DFT results

Os3As2S4 (P21/c, #14); r2SCAN; computed band gap: 0.20 eV
MoZnGa2Al12Sb16 (I-42m, #121); r²SCAN+rVV10 (remark: the magnetic order is undecided); net moment: 0.06 μB/atom
LiCuGa2O4 (P21, #4); HSE06; energy of formation: -1.70 eV/atom
Li2FeAlO4 (C2221), (221) surface; r2SCAN (remark: may be polar); surface energy: 1.40 J/m2
Ni2O (Pn-3m, #224); r2SCAN; density: 6.51 g/cm³; cohesive energy: 4.50 eV/atom; states at Fermi level: 0.377 per eV per atom
MgSi4C4O (P3m1), (0001) surface; r²SCAN+rVV10 (remark: may be polar); surface energy: 2.70 J/m2
yttrium aluminum gallium garnet (Y3Ga3Al2O12), neutral O vacancy, under oxygen-rich conditions; r2SCAN; defect formation energy: 5.27 eV
Ba4Sb2O (I4mm, #107); r2SCAN; volume: 36.7 Å³/atom; vs expt.: Ba4Sb2O (I4/mmm): volume 33.55 Å³/atom (diffraction)
copper germanide (I4/mmm, #139); r2SCAN; bulk modulus: 142 GPa
Li3Ga5N6 (Cm, #8); the study of doping limits (r²SCAN, against HSE06's band edges); p-type doping limit above the valence-band top: 1.59 eV; n-type doping limit below the conduction-band bottom: 0.35 eV; lower doping limit: 0.35 eV
NiIr2O6 (P321, #150), (21-31)-oriented surface; r2SCAN; surface energy: 1.75 J/m2
Hf5Sb3As (P63/mcm), (10-10) surface; r2SCAN; surface energy: 1.17 J/m2
ErMo15C8 (P1, #1), dilute Er dopant; r2SCAN; heat of solution of the dopant: -0.03 eV; heat of solution of the dopant at saturation: 1.19 eV; change of volume by one atom of the dopant: 7.5 Å³
paramelaconite (Cu4O3); r²SCAN+U; computed band gap: 1.23 eV; vs expt.: Cu4O3 (I41/amd): optical gap 1.37 eV (the onset of strong absorption, above a weaker tail, at room temperature, by optical absorption, on a film)
CuInUS3 (Cmcm, #63); HSE06; computed least direct gap: 1.92 eV
RbY2BiTe2 (P-3m1, #164); r²SCAN+rVV10; volume: 34.9 Å³/atom